Computed values

MgCuNF (space group P3m1)
functional: GGA-PBEsol
remark: without LO-TO splitting
maximum zone-center phonon frequency (no LO-TO splitting): 697 cm⁻¹

NbMoAl4 (space group F222), at 10 GPa
functional: GGA-PBEsol
N(E) within ~0.2 eV of E_F: 0.778 states/eV per atom

InBNP (space group P3m1), (0001) biaxial strain, ε = -0.8%
functional: PBE+D3
strain energy per atom: 1.636 meV atom⁻¹
⟨σ_∥⟩ (tension positive): -2.401 GPa

Mn3Fe3Sn2 (space group P-6m2), -0.5% biaxial strain in the (0001) plane
functional: GGA-PBEsol
magnetic moment: 1.38 Bohr magnetons per atom

CeLiBi (space group F-43m)
functional: PET-OMat-S (machine-learned potential)
formation energy: -0.40 eV/atom

FeCo2Ni (space group P2/m)
functional: EAM (force field)
Hill shear modulus: 58.67 GPa
Young's modulus (Voigt–Reuss–Hill average): 157.3 GPa
Poisson's ratio from the Hill-averaged bulk and shear moduli: 0.340
isotropic aggregate V_P: 5.294 km/s
polycrystalline transverse sound velocity: 2.604 km/s
Debye temperature (elastic): 389.7 K

Au2AsPO8 (space group C2)
functional: SevenNet-l3i5 (machine-learned potential)
cell volume per atom: 15.9 Å³/atom

tetragonal lead titanate (space group P4mm), uniaxial [001] strain of -1%
functional: GGA-PBEsol
calculated E_g^dir: 2.114 eV

CdZn3S3Se (space group P3m1), +4.5% (0001) biaxial strain, out-of-plane dimension fixed
functional: GGA-PBEsol
softest optical mode frequency at q = 0 (negative if unstable): 42.39 cm⁻¹

B2NP (space group P-6m2)
functional: GFN1-xTB (tight binding)
remark: doubtful: it relaxed to a cell whose proportions differ from the given one's by over 8%
elastic tensor component C44: 3.61 GPa
Poisson's ratio from the Hill-averaged bulk and shear moduli: 0.430

MnPd2Ni (space group Pmm2)
functional: GGA-PBEsol
density ρ: 10.23 g/cm^3
average nearest-neighbor distance: 2.573 Å
cell parameter a: 2.724 Å
cell length b: 3.584 Å
length of lattice vector c: 5.426 Å
average of the 12 shortest interatomic distances from the Mn site: 2.642 Å

TaAl (space group P4/mmm), uniaxial [001] strain of +2%
functional: revPBE
remark: doubtful
N(E) within ~0.2 eV of E_F: 0.357 states/eV per atom

2H-silicon carbide (space group P63mc), sheared by +2.25% between the [1-100] and [0001] axes
functional: GGA-PBEsol
hole eff. mass (directional harmonic avg.): 0.687 m0
strain energy per atom: 2.451 meV atom⁻¹
τ: 3.371 GPa
lab value: unstrained SiC (4H, P63mc): hole mass = 1 m_e (density-of-states)

MnCoB2 (space group Pmn21), +1.2% uniaxial strain along [001]
functional: GGA-PBE
magnetic moment: 0.49 Bohr magnetons per atom
lab value: unstrained Co0.5Mn0.5B (alloy, Pnma): saturation moment per atom = 0.4245 μB (VSM)

HfV (space group P-6m2)
functional: GGA-PBEsol
cell volume per atom: 17.7 Å³/atom

lutetium phosphate (LuPO4) (space group I41/amd), at the lattice parameters of LaPO4
functional: GGA-PBE
remark: doubtful
softest optical mode frequency at q = 0 (negative if unstable): 65.08 cm⁻¹